Calculated properties

Task: estimate the r2SCAN meta-GGA result for Al1 Gd3 in Pm-3m, no. 221.
Answer: maximum local magnetic moment 7.51 μB, saturation magnetization 2.43 T, modulus of the electron spin polarization P(EF) 34 % and lowest energy among non-FM spin configurations, referenced to FM 25 meV per magnetic atom

Task: estimate the r2SCAN meta-GGA result for Ba3Ag4Cd4 in Immm.
Answer: ρ_calc 6.63 g cm⁻³, energy above the lowest-energy combination of other phases 20 meV per atom, E_coh per atom 2.28 eV atom⁻¹ and density of states at the Fermi level 0.66 per eV per atom

Task: estimate the RPBE result for the (114) surface of Sc12ZrAl3 in P4/mmm.
Answer: ΔE_ads of undissociated N2 at the RPBE level -3.13 eV

Task: estimate the r2SCAN+rVV10 result for As2 Ga4 S1 Sn1 in I-42m, no. 121.
Answer: V/N 23.6 A^3/atom

Q: What does GW (G0W0@r2SCAN) give for Mg1 Se1 Te2 Zn2 in Cmc21, no. 36 (start: r²SCAN)?
A: The calculated bandgap energy is 3.13 eV.

Q: What does r2SCAN meta-GGA give for K1 Li1 Mg1 Te2 in P2/m, no. 10?
A: The G-modulus is 15 GPa and the Young's modulus (Y) is 37 GPa.

Q: What does r2SCAN meta-GGA give for C16 Pt1 Si15 in I-42m, no. 121?
A: The ΔHf is -0.14 eV atom⁻¹.

Q: What does r2SCAN meta-GGA give for Ca1 In1 N1 Sr1 in Cmcm, no. 63?
A: The net magnetization is 0.00 μ_B/atom.

Q: What does the study of a defect (r2SCAN, against HSE06's band edges) give for Sn on P's site in MgBeSi2P4 in I-4?
A: The formation energy of the defect with the Fermi level at mid-gap, under growth conditions that favour it is 2.01 eV and the defect formation energy at mid-gap on the lowest-energy site under the most favorable growth conditions is 2.01 eV.

Q: What does HSE06 hybrid DFT give for LiGaO2 in Pna21?
A: The calculated bandgap energy is 5.12 eV.
Measurements on LiGaO2 (Pna21) find a band gap of 5.6 eV (powder, optical band gap).

Q: What does HSE06 hybrid DFT give for monoclinic Sr2CdWO6?
A: The ΔHf is -2.42 eV atom⁻¹.

Task: estimate the HSE06 hybrid DFT result for Ba2 O6 Sr1 Te1 in R-3, no. 148.
Answer: calculated direct band gap 5.52 eV

Task: estimate the r2SCAN meta-GGA result for YPtP in P-6m2.
Answer: K0 137 GPa

Q: What does r2SCAN meta-GGA give for Ga1 Nd1 Sb2 in I-42d, no. 122?
A: The minimum site-exchange energy of two unlike atoms is 0.83 eV.

Task: estimate the DFT (PBEsol) result for N3 Sc2 Zr1 in Immm, no. 71 (compare: elements).
Answer: GGA-PBEsol atomic volume 11.33 A^3/atom and E_form at the PBEsol level -2.077 eV atom⁻¹

Task: estimate the HSE06 hybrid DFT result for Mg6TiO8 in Fm-3m.
Answer: calculated bandgap energy 5.55 eV

Q: What does r2SCAN meta-GGA give for Ga9 La2 Ru3 in Cmcm, no. 63?
A: The calculated bandgap energy is 0.00 eV.

Q: What does r2SCAN meta-GGA give for Au1 La2 Si3(012) surface in Fmmm, no. 69?
A: The work function φ is 3.50 eV.

Q: What does r2SCAN meta-GGA give for C1 V3 Zr3(111) surface in Fd-3m, no. 227?
A: The Ead (intact H2, r2SCAN) is -0.20 eV.

Task: estimate the r2SCAN+rVV10 result for In3 Se2 in R-3m, no. 166.
Answer: net magnetization 0.00 μ_B/atom

Q: What does r2SCAN+rVV10 give for Ag1 Al1 Se4 Si1 in I-4, no. 82?
A: The ΔHf is -0.58 eV atom⁻¹.

Task: estimate the PBE0 result for Cu1 Hf15 O32 in P1, no. 1 (remark: the magnetic order is undecided).
Answer: net magnetization 0.06 μ_B/atom

Q: What does r2SCAN meta-GGA give for Au6 La2 Sn1 in P-3m1, no. 164?
A: The G-modulus is 19 GPa and the Young's modulus (Y) is 53 GPa.

Task: estimate the HSE06, as a correction to r2SCAN+rVV10 result for Ge1 La1 S3(10-2) surface in P21/c, no. 14 (remark: about 0.9 eV more on a face of like energy).
Answer: HSE06 E_vac − E_VBM at the most stable surface 5.49 eV and electron affinity (EA) from the HSE06 hybrid functional 2.64 eV